crystal; space group; case; method; remark; result; experimental value
ordered Cd0.25Zn0.75S0.75Se0.25; Cm; -; GW (G₀W₀@HSE06); -; calculated minimum vertical band gap 3.123 eV; -
Rb3K2LiBi2; R-3m; -; r²SCAN; -; "Voigt–Reuss–Hill shear modulus 5.46 GPa; Hill-averaged Young's modulus 14.20 GPa; elastic stiffness coefficient c11 25.78 GPa; elastic stiffness coefficient c12 8.67 GPa; elastic stiffness coefficient c13 2.07 GPa"; -
Ni2CuSn; Fm-3m; -; CHGNet 0.3.0 (machine-learned potential); -; cell volume per atom 13.3 A^3/atom; volume = 13.05 Å³/atom (diffraction)
Ag1 Al2 Au1 O4; P-6m2; -; RPA@r2SCAN; -; ΔH_f -2.17 eV atom⁻¹; -
Mn1 Ni4 Pd1; F-43m; AFM ↑↑↓↓; LDA; -; "average DOS within approximately ±0.4 eV of the Fermi level 1.344 states/eV per atom; maximum local spin moment 3.446 Bohr magnetons; E − E(FM start) 8.469 meV per Mn atom"; -
Co2 Fe4 Ni3 Pd1; Amm2; -; r²SCAN; -; ΔH_f -0.06 eV atom⁻¹; -
RhFe3; Pmmn; -; r²SCAN; doubtful: it relaxed to a cell whose proportions differ from the given one's by over 8%; ΔH_f 0.00 eV atom⁻¹; -
ZnSiO3; Ibam; +2% uniaxial strain along [001], other dimensions held; PET-OMat-S (machine-learned potential); -; "strain energy per atom 5.093 meV atom⁻¹; uniaxial stress (+ tensile, − compressive) 5.641 GPa"; -
Cu1 Si1 Y1; P4/nmm; -; PET-OMat-S (machine-learned potential); -; ΔH_f -0.64 eV atom⁻¹; -
Au2 Co1 Ni2; I4mm; cell parameters taken from CoPd2Ni2; HSE12; -; "average DOS within approximately ±0.2 eV of the Fermi level 0.236 states/eV per atom; spin polarization near E_F -32.32 %; maximum local spin moment 2.236 Bohr magnetons"; -
Mg1 Mn1 Se2; P-4m2; +2% (001) biaxial strain, out-of-plane dimension fixed; PBEsol+DMFT; -; "largest paramagnetic-state d-shell local moment at long times 4.822 Bohr magnetons; largest instantaneous d-shell moment m_inst 4.840 Bohr magnetons"; -
ordered Ni2Sn0.5Si0.5O4; F-43m; AFM ↑↑↓↓; LDA; -; "maximum local spin moment 1.479 Bohr magnetons; relative energy E_rel (ferromagnetic start = 0) 21.93 meV per Ni atom"; -
BaSrLiRuO6; F-43m; -; GGA-PBEsol; -; calculated bandgap 0.00 eV; -
S2 Se2 Te2 Zr3; P3m1; -; TM; -; average DOS within approximately ±0.2 eV of the Fermi level 0.229 states/eV per atom; -
PtNb2Se6; C2/m; at 3 GPa; r2SCAN+D3(BJ); -; "maximum distance from Nb to its first-shell neighbors 2.717 angstrom; volumetric change -6.052 %"; -
CdGeTeO6; P312; -; TASK; -; effective mass of electrons 0.34 mₑ; -